DFT results

InCuPr (P-62m, no. 189) was studied in DFT (r2SCAN), where its phonon-limited resistivity at 300 K along the most conductive direction (r2SCAN) equals 44.01 μΩ-cm. La2CoIrB2 (P21) was studied in DFT (r2SCAN), where its phonon-limited resistivity at 300 K along the most conductive direction (r2SCAN) equals 76.76 μΩ-cm, its r2SCAN electrical resistivity anisotropy ratio (max/min) equals 2.24, its phonon-limited resistivity at 77 K from the Ziman formula (r2SCAN) equals 16.23 μΩ-cm, its phonon-limited temperature coefficient of resistivity α (300 K) equals 0.395 % per K, its Drude mean free time of electrons at 300 K from the r2SCAN functional equals 20.6 fs and its unscreened plasma frequency ω_p from the r²SCAN functional equals 1.53 eV. ZrN (P6_3/mmc, no. 194) was studied in DFT (r2SCAN), where its phonon-limited resistivity at 300 K along the most conductive direction (r2SCAN) equals 9.24 μΩ-cm, its r2SCAN electrical resistivity anisotropy ratio (max/min) equals 3.76, its phonon-limited resistivity at 77 K from the Ziman formula (r2SCAN) equals 1.31 μΩ-cm, its r2SCAN phonon-limited TCR at 300 K equals 0.445 % per K, its Drude mean free time of electrons at 300 K from the r2SCAN functional equals 10.3 fs and its unscreened plasma frequency ω_p from the r²SCAN functional equals 5.12 eV. When ZrN (Fm-3m) is measured, the plasma energy is 7.35 eV (film, 295 K, Drude-Lorentz fit to published optical spectra). Mg3Sc2N (P-3m1, no. 164) was studied in DFT (r2SCAN), where its phonon-limited resistivity at 300 K along the most conductive direction (r2SCAN) equals 19.53 μΩ-cm, its r2SCAN electrical resistivity anisotropy ratio (max/min) equals 3.05, its phonon-limited resistivity at 77 K from the Ziman formula (r2SCAN) equals 2.58 μΩ-cm, its r2SCAN phonon-limited TCR at 300 K equals 0.407 % per K, its Drude mean free time of electrons at 300 K from the r2SCAN functional equals 12.7 fs and its unscreened plasma frequency ω_p from the r²SCAN functional equals 3.91 eV. orthorhombic PdSi was studied in DFT (r2SCAN), where its phonon-limited resistivity at 300 K along the most conductive direction (r2SCAN) equals 12.30 μΩ-cm, its r2SCAN electrical resistivity anisotropy ratio (max/min) equals 1.39, its phonon-limited resistivity at 77 K from the Ziman formula (r2SCAN) equals 2.36 μΩ-cm, its r2SCAN phonon-limited TCR at 300 K equals 0.367 % per K, its Drude mean free time of electrons at 300 K from the r2SCAN functional equals 11.0 fs and its unscreened plasma frequency ω_p from the r²SCAN functional equals 5.47 eV. GaPd2Li (I4/mmm, no. 139) was studied in DFT (r2SCAN), where its phonon-limited resistivity at 300 K along the most conductive direction (r2SCAN) equals 3.42 μΩ-cm, its r2SCAN electrical resistivity anisotropy ratio (max/min) equals 1.90, its phonon-limited resistivity at 77 K from the Ziman formula (r2SCAN) equals 0.86 μΩ-cm, its r2SCAN phonon-limited TCR at 300 K equals 0.363 % per K, its Drude mean free time of electrons at 300 K from the r2SCAN functional equals 19.7 fs and its unscreened plasma frequency ω_p from the r²SCAN functional equals 7.05 eV. Al16AuCu7 (Fm-3m, no. 225) was studied in DFT (r2SCAN), where its phonon-limited resistivity at 300 K along the most conductive direction (r2SCAN) equals 6.12 μΩ-cm, its r2SCAN electrical resistivity anisotropy ratio (max/min) equals 1.00, its phonon-limited resistivity at 77 K from the Ziman formula (r2SCAN) equals 0.60 μΩ-cm, its r2SCAN phonon-limited TCR at 300 K equals 0.400 % per K, its Drude transport lifetime τ_tr at T = 300 K equals 15.9 fs and its unscreened plasma frequency ω_p from the r²SCAN functional equals 7.09 eV. Cu2Pd2Li (Amm2, no. 38) was studied in DFT (r2SCAN), where its phonon-limited resistivity at 300 K along the most conductive direction (r2SCAN) equals 4.03 μΩ-cm. Within DFT (r2SCAN), NbMgB4 (P6/mmm, no. 191) is found to have a phonon-limited resistivity at 300 K along the most conductive direction (r2SCAN) of 13.92 μΩ-cm, a r2SCAN electrical resistivity anisotropy ratio (max/min) of 1.61, a phonon-limited resistivity at 77 K from the Ziman formula (r2SCAN) of 0.86 μΩ-cm, a r2SCAN phonon-limited TCR at 300 K of 0.512 % per K, a Drude mean free time of electrons at 300 K from the r2SCAN functional of 10.0 fs and an unscreened plasma frequency ω_p from the r²SCAN functional of 5.54 eV. rock-salt ScBi (Fm-3m) was studied in DFT (r2SCAN), where its phonon-limited resistivity at 300 K along the most conductive direction (r2SCAN) equals 19.58 μΩ-cm, its r2SCAN electrical resistivity anisotropy ratio (max/min) equals 1.00, its ρ_ph(77 K) from Ziman's resistivity formula equals 2.97 μΩ-cm, its r2SCAN phonon-limited TCR at 300 K equals 0.364 % per K, its Drude mean free time of electrons at 300 K from the r2SCAN functional equals 40.7 fs and its unscreened plasma frequency ω_p from the r²SCAN functional equals 2.48 eV. Al3Be4Y4Si (P-6m2, no. 187) was studied in DFT (r2SCAN), where its phonon-limited resistivity at 300 K along the most conductive direction (r2SCAN) equals 45.76 μΩ-cm, its r2SCAN electrical resistivity anisotropy ratio (max/min) equals 1.03, its phonon-limited resistivity at 77 K from the Ziman formula (r2SCAN) equals 6.73 μΩ-cm, its r2SCAN phonon-limited TCR at 300 K equals 0.377 % per K, its Drude mean free time of electrons at 300 K from the r2SCAN functional equals 5.4 fs and its unscreened plasma frequency ω_p from the r²SCAN functional equals 4.41 eV. Zr2CO (C2/c) was studied in DFT (r2SCAN), where its phonon-limited resistivity at 300 K along the most conductive direction (r2SCAN) equals 16.51 μΩ-cm.